TiZrSe2S2 (No. 10); r2SCAN+rVV10 (remark: doubtful: it includes the strain energy of another functional's geometry); formation enthalpy: -1.56 eV/atom
PdIrLa2 (No. 123), (110) surface, d_slab = 10.1 Å; HSE06; work function φ: 2.67 eV
ZrBrCl, neutral V_Cl in a sheet, 36-atom host supercell, chemical potentials taken from the elemental phases; PBEsol; formation energy: 4.15 eV
Pt5Co (No. 65), (010) surface, d_slab = 11.6 Å; PBEsol+DMFT; maximum long-time d-shell magnetic moment in the paramagnetic phase: 1.811 μ_B; largest instantaneous d-electron local moment: 2.006 μ_B
Ir2TaYSb2 (No. 31), (010) surface, d_slab = 9.0 Å; PET-OMAD-S+D3(BJ) (machine-learned potential); surface energy: 1.87 J/m^2
ordered In0.5Ga0.5Te, Zn_In in a sheet, 1 out of 9; vdW-DF-cx (remark: doubtful: it includes the strain energy of another functional's geometry); substitution energy E_sub: 0.91 eV
Pb2MgSe3 (No. 164); mTASK; calculated largest Eg near the Fermi energy: 1.497 eV; calculated occupied-unoccupied gap: 1.497 eV
full-Heusler GaCo2Ti, Sc_Ti, 1 out of 8; PBEsol+DMFT; maximum long-time d-shell magnetic moment in the paramagnetic phase: 0.346 μ_B; largest instantaneous d-electron local moment: 1.577 μ_B
LaPdGaN (P4/nmm), neutral Ga-on-Pd antisite, 32-atom cell, from the pure elements; HSE06 (remark: doubtful: it includes the strain energy of another functional's geometry); formation energy: 0.83 eV
CoBaTe2O8 (No. 12); r2SCAN+rVV10 (remark: doubtful: it includes the strain energy of another functional's geometry); formation enthalpy: -1.42 eV/atom
Zr5FeZn4 (P4/mmm); r2SCAN+rVV10; formation enthalpy: -0.28 eV/atom
barium metavanadate (BaV2O6) (No. 12), neutral Vac_V, 27-atom host supercell; DD-r2SCANH; calculated occupied-unoccupied gap: 1.980 eV; M_tot per cell: 1 μ_B; largest local magnetic moment (spin contribution): 0.686 μ_B
Al2Ga3In2Sb7 (No. 44), neutral Al_Sb (site 5 of 7), 28-atom host supercell; LDA (remark: doubtful); M_tot per cell: 0.253 μ_B; largest local magnetic moment (spin contribution): 0.058 μ_B
InCu10La (No. 47), neutral V_Cu (site 5 of 5), 24-atom host supercell, chemical potentials taken from the elemental phases; optB88-vdW (remark: doubtful: it includes the strain energy of another functional's geometry); formation energy: 0.67 eV
Sn2Na3F6Cl (No. 167); DD-r2SCANH; calculated largest Eg near the Fermi energy: 5.798 eV; calculated occupied-unoccupied gap: 5.798 eV; vs measured: optical gap 3.88 eV (UV-vis-NIR diffuse reflectance edge)
SnSi6C (Cm), (010) surface, 5.5 Å film; HSE06; calculated smallest valence-to-conduction band gap at the same k-point: 0.459 eV
Al5NiCo2Ru2, slab cut parallel to the (11-20) plane, thickness t ≈ 8 Å (ordered-cell indices), Cu substitution at the outermost Al sites; HISS; magnetic moment: 0.50 μB/atom
cubic Laves phase Pt2Pu, neutral V_Pu, 24-atom host supercell; optB88-vdW; density of electronic states g(E) within roughly 0.4 eV on either side of the Fermi level: 2.153 states/eV per atom; spin polarization around the Fermi energy: 73.83 %; M_tot per cell: 35.57 μ_B; largest local magnetic moment (spin contribution): 5.126 μ_B
AlIn3Sc3N7 (No. 160), neutral Sc_In (site 2 of 3), 42-atom host supercell; HSE06; calculated largest Eg near the Fermi energy: 2.211 eV; calculated occupied-unoccupied gap: 2.211 eV
ordered Hf0.5Zr0.5Se2 (No. 7); LAK (remark: doubtful: it includes the strain energy of another functional's geometry); formation energy referenced to the Pca21 phases of ZrSe2 and HfSe2: 0.407 meV per atom
Cr2CaBa2O6 (No. 139); r²SCAN; a-axis length: 3.919 Å; unit-cell parameter c: 20.15 Å
Pd5Ir4 (No. 139); r2SCAN+rVV10; average volume per atom: 14.3 Å³/atom
monoclinic zirconium(IV) oxide, (001) surface, d_slab = 10.4 Å; r²SCAN; valence band maximum below the vacuum level: 7.33 eV
Cd4ZnSeS4 (No. 1); r²SCAN; strong optical absorption onset E_onset at 10 μm⁻¹: 3.173 eV; 589 nm reflectivity: 19.71 %; n at 589 nm: 2.579; extinction coefficient at 589 nm: 0.199; n at 193 nm: 2.229; extinction coefficient at 193 nm: 1.799
Zn5SSe2Te2 (I-4m2), (100) surface, 8.2 Å film; HISS+SOC; calculated smallest valence-to-conduction band gap at the same k-point: 2.698 eV
NiPt4Co4 (No. 139), (110) surface, d_slab = 11.2 Å; HSE06 (remark: doubtful: it includes the strain energy of another functional's geometry); surface energy: 1.19 J/m^2
FrTe (Pbam), Se substituting for Te, 1 in 16; HSE06; substitution energy E_sub: -0.07 eV
Rh2O3(II)-type aluminum(III) oxide, Ni_Al, 1 out of 16; r²SCAN; substitution energy E_sub: 5.81 eV
SnAg2LaGe (No. 107), (100) surface, d_slab = 8.8 Å; PET-OMAD-S (machine-learned potential); surface energy: 0.95 J/m^2
marrite (PbAgAsS3), (001) surface, d_slab = 7.2 Å; HSE06; valence band maximum below the vacuum level: 5.58 eV
plutonium antimonide (PuSb) (No. 225); BEEF-vdW; density of electronic states g(E) within roughly 0.4 eV on either side of the Fermi level: 3.228 states/eV per atom; spin polarization around the Fermi energy: 90.92 %; largest local magnetic moment (spin contribution): 5.140 μ_B; vs measured: ordered moment 0.75 μB (single crystal, for Pu, neutron diffraction)
Cd4Al2Fe (No. 12); MACE-MPA-0 (machine-learned potential); formation enthalpy: 0.12 eV/atom